DFT results

We ran hybrid DFT (HSE06) on Al2Cu2S2TeSe (space group Cm) (on the lattice of Sc2Cu2S2TeSe) and found that its computed direct band gap is 1.537 eV.

We ran GW (G₀W₀@r²SCAN) on BaLa2O4 (space group Cmcm) and found that its computed direct band gap is 4.074 eV.

We ran r²SCAN+D3(BJ) on SrB2HfO6 (space group R-3c) and found that its computed direct band gap is 5.995 eV.

When 2H-WS2 (space group P63/mmc) (+2% biaxial strain in the (0001) plane) is calculated with HSE06+D3(BJ), the computed direct band gap is 1.959 eV. In experiments on WS2 (P63/mmc), the smallest direct gap is 1.97 eV (roughly, as the A exciton's energy, at an unstated temperature, by spectroscopic ellipsometry, on exfoliated multilayer flakes).

When LiZrRhSn (space group F-43m) (-0.75% biaxial strain in the (001) plane) is calculated with hybrid DFT (HSE06), the computed direct band gap is 2.367 eV.

When In5AlP6 (space group P-4m2) is calculated with optB86b-vdW, the computed direct band gap is 0.832 eV.

We ran DFT (PBEsol) on Ca3AsBr3 (space group Pm-3m) and found that its computed direct band gap is 1.499 eV.

We ran DD-r²SCANH on monoclinic fergusonite LuNbO4 (uniaxial ε_[100] = +2.4%, ε_⊥ = 0) and found that its computed direct band gap is 6.138 eV.

We ran B3LYP on Li3F2Cl (space group P-3m1) and found that its computed direct band gap is 6.405 eV.

When Sn2O3 (space group R-3) (biaxially strained by +2.4% in the (0001) plane) is calculated with hybrid DFT (HSE06), the computed direct band gap is 3.419 eV.

We ran GW (G₀W₀@PBEsol) on ordered In0.25Al0.75P0.25As0.75 (space group Pmm2) (under 8 GPa pressure) and found that its computed direct band gap is 1.767 eV.

We ran M06-SX on CaWO4 (space group I41/amd) and found that its computed direct band gap is 6.589 eV.

When ordered YAl0.5Ga0.5N2 (space group C2/m) is calculated with DFT-LDA, the computed direct band gap is 1.582 eV.

When ordered Mo0.5W0.5SeTe (space group P3m1) is calculated with DFT-LDA, the computed direct band gap is 1.111 eV.

When Si3GeO8 (space group Pmmm) is calculated with hybrid DFT (HSE06), the computed direct band gap is 6.217 eV.

We ran r²SCAN+D3(BJ)-ATM on ordered Cd0.5Hg0.5S (space group C2) (biaxially strained by +2.4% in the (010) plane) and found that its computed direct band gap is 1.162 eV.

When MgGeP2 (space group I-42d) (shear strain of +1.5% between the [100] and [001] directions) is calculated with hybrid DFT (HSE06), the computed direct band gap is 2.092 eV, the strain energy E_s is 0.784 meV atom⁻¹ and the shearing stress (τ) is 0.759 GPa. In experiments on unstrained MgGeP2 (sphalerite, F-43m), the band gap is 2.0 eV.

We ran M05 on ε-InSe (space group P-6m2) and found that its computed direct band gap is 2.106 eV. When InSe (P-6m2) is measured, the band gap is 1.31 eV (4 K, near-band-edge photoluminescence peak).

When Mg4Bi2O (space group I4/mmm) is calculated with HISS+SOC, the computed direct band gap is 0.729 eV.

We ran hybrid DFT (HSE06) on SnGe2S6 (space group Fdd2) and found that its computed direct band gap is 3.449 eV.

We ran LDA+U on PdO2 (space group P-3m1) (constrained to the NiO2 lattice) and found that its computed direct band gap is 0.961 eV.

We ran hybrid DFT (HSE06) on Cd2HgZnSe4 (space group Cm) (-1.6% biaxial strain in the (001) plane) and found that its computed direct band gap is 1.090 eV, its strain energy E_s is 2.984 meV atom⁻¹ and its mean in-plane stress (negative in compression) is -1.090 GPa.

When MgScIrPb (space group F-43m) (constrained to the MgScIrSn lattice) is calculated with TASK, the computed direct band gap is 0.775 eV.

When CdAs2PbO6 (space group R3) (constrained to the CdSb2PbO6 lattice) is calculated with HLE17, the computed direct band gap is 1.160 eV.